- Mg2CdZnO4 (P4/mmm), -1.5% biaxial strain in the (100) plane: MACE-MPA-0 (machine-learned potential) (remark: without LO-TO splitting) top zone-centre optical mode 573 cm-1
- InGa₂As₃ (Imm2, no. 44): DFT-PBEsol (remark: doubtful: it includes the strain energy of another functional's geometry) formation energy from the elements -0.26 eV per atom
- AgNO2 (Imm2), -1.2% uniaxial strain along [100]: r²SCAN+D4 V/N 12.8 Å^3/atom [expt.: unstrained AgNO2 (Imm2): volume 14.10 Å³/atom (diffraction)]
- PbSnTe₂ (Pmm2, no. 25): DFT-PBEsol V/N 32.3 Å^3/atom